First-principles data

At the HSE06@PBE level, ordered Sn₀.₅Ge₀.₅O₂ (I4̄m2, no. 119) shows a theoretical band gap of 3.09 eV. At the DFT-LDA level, a nanosheet of Bi₂Sb₂SeTe₅ (P2/m, no. 10) (1-layer) shows a theoretical band gap of 0.76 eV. According to DFT-LDA, the (0 1 0) face of alpha-divanadium pentoxide (Pmmn, no. 59) (11.6 Å thick film) has a theoretical band gap of 0.68 eV. In experiments on bulk V2O5 (Pmmn), the band gap is 2.23 eV. At the DFT-LDA level, GeBi2Te4 (R-3m) shows a theoretical band gap of 0.34 eV. As measured, it has a band gap of 0.2 eV (0 K). According to HSE06@PBE, the (1 0 0) face of orthorhombic magnesium germanium nitride (Pna2₁, no. 33) (13.7 Å thick film) has a theoretical band gap of 2.71 eV. Experimentally, MgGeN2 (Pna21) has a band gap of 4.28 eV (film, optical transmittance). At the GGA-PBEsol level, Pt₂S₂SeTe (Cm, no. 8) shows a theoretical band gap of 0.00 eV. According to HSE06@PBE, ordered GaSe₀.₅S₀.₅ (R3m, no. 160) has a theoretical band gap of 1.81 eV. At the PBE0 level, Sc₂CSe (R3m, no. 160) shows a theoretical band gap of 2.19 eV. At the GGA-PBE level, the (1 1 0) face of ordered Mg₀.₅Cd₀.₅Se (I4̄2d, no. 122) (8.5 Å thick film) shows a theoretical band gap of 2.09 eV. According to GGA-PBE, RuPt (P4/mmm) has a theoretical band gap of 0.00 eV. At the HSE level, the (110) surface of chalcopyrite ZnSnAs2 (I-42d) (8.3 Å film) shows a theoretical band gap of 1.02 eV. As measured, bulk ZnSnAs2 (chalcopyrite, I-42d) has a band gap of 0.73 eV (300 K). At the GGA-PBEsol level, the (112̄0) face of ordered Ge₀.₂₅Si₀.₇₅ (R3m, no. 160) (7.8 Å layer with hydrogen surface passivation) shows a theoretical band gap of 1.11 eV. At the GGA-PBE level, lithium niobate-type zinc metagermanate shows a theoretical band gap of 1.71 eV. At the HSE level, TiPBr (P3m1, no. 156) shows a theoretical band gap of 1.88 eV. According to GGA-PBEsol, the (0 1 0) face of TiVSi₄ (Amm2, no. 38) (8.7 Å thick film) has a theoretical band gap of 0.00 eV. According to GGA-PBE, B₆N₃AsP₂ (P31m, no. 157) has a theoretical band gap of 0.59 eV.